Compound  Space group  System  measured  Method  Remark  Result
Ge3Si  Cm  neutral Ge vacancy (site 8 of 9), 36-atom cell, Si-rich  -  GGA-PBE  -  defect formation energy 2.42 eV
orthorhombic WMo$_{2}$(001) slab  #69  film 20.0 angstroms in thickness  -  LDA (VWN)  doubtful: it includes the strain energy of another functional's geometry  surface energy 3.28 J/m²
Cs3RbLi2In2Cl12  R3m  -  -  HSE06@PBE  -  computed band gap 4.74 eV
Ta2WCN2  Amm2  -  -  GGA-PBE  -  lattice constant a 2.900 Å; lattice constant b 9.178 Å; lattice constant c 5.185 Å; density 14.10 g/cm³; mean distance to the nearest neighbour 2.071 Å; shortest distance between two atoms 2.015 Å
monoclinic YScIn$_{2}$Al$_{8}$N$_{12}$  #8  -  -  PET-OMat-S (machine-learned potential)  -  energy of formation -1.22 eV per atom
rock salt titanium mononitride  #225  -  -  GGA-PBEsol  -  density of states within about 0.2 eV of the Fermi level 0.422 states/eV per atom; mean Fermi velocity 7.069 10⁵ m/s
orthorhombic MoGeO$_{4}$(010) slab  #65  film 6.7 angstroms in thickness  -  AM05  not the ground state  computed band gap 0.00 eV
monoclinic CdMgZn$_{3}$O$_{5}$  #8  -  -  PBE+D4  -  mean electron mass 0.15 electron masses
hexagonal MoSeTe  #186  isolated sheet, 2-layer stack  -  r2SCAN+rVV10  -  computed band gap 0.63 eV
orthorhombic BaSrCuO$_{3}$(010) slab  #44  film 6.0 angstroms in thickness  -  SevenNet-0 (machine-learned potential)  -  surface energy 0.75 J/m²
rock salt magnesia  -  -  volume 9.35 Å³/atom (300 K, diffraction)  GGA-PBEsol  -  volume 9.6 Å³ per atom
orthorhombic aluminium tantalate(010) slab  #60  film 11.3 angstroms in thickness  -  r2SCAN meta-GGA  -  surface energy 1.40 J/m²